Simulation summary

| Formula | Symmetry | System | experiment | Method | Remark | Result |
|---|---|---|---|---|---|---|
| orthorhombic Ru7Pt intermetallic | Fmm2 | uniaxially strained by +2% along [010], zero transverse strain | - | r²SCAN | - | density of electronic states g(E) within roughly 0.2 eV on either side of the Fermi level 0.891 states/eV per atom; energy relative to the unstrained structure 10.70 meV/atom; axial stress under uniaxial loading (tensile positive) 12.28 GPa |
| Mo2Si | P-62m | - | - | r²SCAN | - | density of electronic states g(E) within roughly 0.2 eV on either side of the Fermi level 0.592 states/eV per atom |
| trigonal O8 Sc1 Se2 Tl1 | P-3m1 | with the lattice vectors of ScTlS2O8 | - | HSE06 | - | theoretical energy band gap 5.68 eV |
| tetragonal Ti3Mo2Al intermetallic | P4/mmm | 12 GPa | - | v2-sregTM | - | density of electronic states g(E) within roughly 0.2 eV on either side of the Fermi level 0.992 states/eV per atom |
| orthorhombic zinc mercury telluride (ZnHg2Te3) | Cmc21 | - | - | PBEsol | - | atomic volume 32.2 A^3/atom |
| rhombohedral indium thallium chloride (InTlCl6) | R-3 | - | - | r²SCAN+rVV10 | doubtful | orientationally averaged effective hole mass (harmonic average) 1.296 m0 |
| tetragonal Ba7 N2 Sb3 | I4/mmm | 3 GPa | - | SG4 | - | theoretical energy band gap 0.00 eV |
| triclinic Cl5 N2 P1 | P1 | - | - | HSE06+D3 | doubtful | effective mass of electrons 2.82 m0 |
| LaRh2O6 | P-31m | -1.2% biaxial strain in the (10-10) plane | - | PBEsol | - | magnetization M 0.27 μB per atom |
| triclinic Ag5In2 intermetallic | P-1 | with the lattice vectors of Ag5Al2 | - | SG4 | - | density of electronic states g(E) within roughly 0.2 eV on either side of the Fermi level 0.240 states/eV per atom |
| triclinic F1 Mn1 Te5 | P-1 | - | - | r²SCAN+rVV10 | doubtful: it includes the strain energy of another functional's geometry | enthalpy of formation -0.57 eV atom⁻¹ |
| cubic manganese(III) oxide (Mn2O3) | Ia-3 | - | volume = 10.44 Å³/atom (diffraction) | r²SCAN | - | atomic volume 10.4 A^3/atom |